DFT-HSE06 predicts that ordered In₀.₄Ga₀.₆P (Cm) (+2.4% axial strain in the [010] direction) has a theoretical E_gap of 1.93 eV. In experiments on In0.4Ga0.6P (alloy, F-43m), the optical gap is 1.85 eV (continuous film 3-3.5 nm thick on GaP(111), made by In ion implantation and annealing, optical absorption edge extrapolation).

PET-MAD-S 1.6+D3(BJ) (machine-learned potential) gives LaY3Hf4O14 (R-3m) (-0.5% biaxial strain in the (0001) plane) a strain energy of 0.760 meV atom⁻¹ and a ⟨σ∥⟩ (tension positive) of -1.858 GPa.

r2SCAN+rVV10 gives Al₃NiRu (Cmmm) a density of states within about 0.4 eV of the Fermi energy of 0.436 states/eV per atom.

DFT-r2SCAN gives Co4Ni (Immm) (-0.8% biaxial strain in the (100) plane) a density of states within about 0.2 eV of the Fermi energy of 0.877 states/eV per atom, a spin polarization ratio near the Fermi energy of -69.78 % and a max. atomic spin moment ms of 1.908 Bohr magnetons.

DFT-PBEsol predicts that ordered InSnSb₀.₂₅P₀.₇₅ (P4̄3m) has a volume per atom of 27.6 Å^3/atom.

HSE06+D3(BJ) gives HfS3 (Cmcm) a theoretical E_gap of 1.77 eV. When HfS3 (monoclinic P2_1/m, P21/m) is measured, the band gap is 2.45 eV (single crystal, UV-VIS absorption).

r2SCAN+D3(BJ) gives AtBr₂F (Cmc2₁) a formation energy per atom of -0.85 eV per atom.

DFT-r2SCAN gives ordered Sn₀.₅Ge₀.₅O₂ (I4₁/amd) a directional harmonic mean hole mass ⟨1/mh*⟩⁻¹ of 2.682 m_0, a modulus of rigidity (Hill average) of 82.20 GPa, an E_VRH of 217.6 GPa, an elastic modulus C11 of 355.8 GPa and an elastic modulus C12 of 86.99 GPa.